DFT results

Crystal; Symmetry; System; Theory; Volume [Å^3/atom]; experimental value
TiSiO4 (titanium orthosilicate); Cmmm, no. 65; -; DFT (PBE); 9.3; -
YSc3AlInN6; Pmm2, no. 25; -; SevenNet-l3i5 (machine-learned potential); 12.0; -
ordered NiGe0.25Si0.75; Pm, no. 6; -1.6% isotropic strain within the (001) plane; DFT (PBE); 12.4; -
wurtzite GaP; P63mc; -; GFN1-xTB (tight binding); 22.5; GaP (F-43m): volume 20.24 Å³/atom (diffraction)
ordered InAs0.2Sb0.8; R3m, no. 160; -; PET-OMAD-S (machine-learned potential); 33.3; -
ordered NaBa1.5Sr1.5; R3m, no. 160; -; DFT (PBE); 55.6; -
PbF4; I4/mmm; -; PBE+D3(BJ); 15.6; volume 14.48 Å³/atom (diffraction)
α-quartz germania; P3121, no. 152; -; PET-OMat-S (machine-learned potential); 14.4; volume 13.54 Å³/atom (298 K, diffraction)
SrMgSe2 (strontium magnesium selenide); R-3m, no. 166; -0.75% isotropic strain within the (0001) plane; PET-OMat-S+D3(BJ) (machine-learned potential); 24.5; -
V5CN4; R-3m, no. 166; under 9 GPa pressure; DFT (PBEsol); 8.3; -
Sn3Si4Ge7; R3m; +1.6% biaxial strain in the (0001) plane; GFN1-xTB (tight binding); 25.8; -
MgHg4Se5; I-4m2; -; DFT (PBEsol); 28.4; -
W3TeO12; Pmmm, no. 47; -; MACE-MPA-0 (machine-learned potential); 14.3; -
Sr2MgWO6 (strontium magnesium tungstate); I4/m, no. 87; under 10 GPa pressure; DFT (PBE); 11.9; -
CuAu-type copper indium telluride; -; -; PET-MAD-S 1.6 (machine-learned potential); 30.3; CuInTe2 (I-42d): volume 29.33 Å³/atom (diffraction)
SiO2 (silicon dioxide); C2, no. 5; +0.75% isotropic strain within the (001) plane; non-SCC DFTB (tight binding); 16.4; unstrained SiO2 (P3221): volume 12.54 Å³/atom (diffraction)
Pd4GeSi; P-6; -0.5% biaxial strain in the (0001) plane; PET-OMAD-S (machine-learned potential); 14.3; -
ordered CuIn0.5Al0.5O2; P-3m1, no. 164; -; DFT (PBE); 12.2; -
ordered Sr0.5Ca0.5Hf0.5Ti0.5O3; F-43m, no. 216; -; MACE-MPA-0 (machine-learned potential); 13.0; -
ordered CdS0.5Se0.5; P3m1, no. 156; +2.4% isotropic strain within the (10-10) plane; Stillinger-Weber (force field); 27.1; -
GaAlNAs; P3m1, no. 156; +2% isotropic strain within the (0001) plane; DFT (PBE); 17.4; -
ordered Ge0.5Si2.5N4; R-3m, no. 166; +0.8% isotropic strain within the (0001) plane; GFN1-xTB (tight binding); 9.3; -
Mn3GaN; Pm-3m; -; DFT (PBE); 10.7; volume 11.85 Å³/atom (diffraction)
Pb6SSe3Te2; P3m1, no. 156; -; r2SCAN meta-GGA; 30.7; -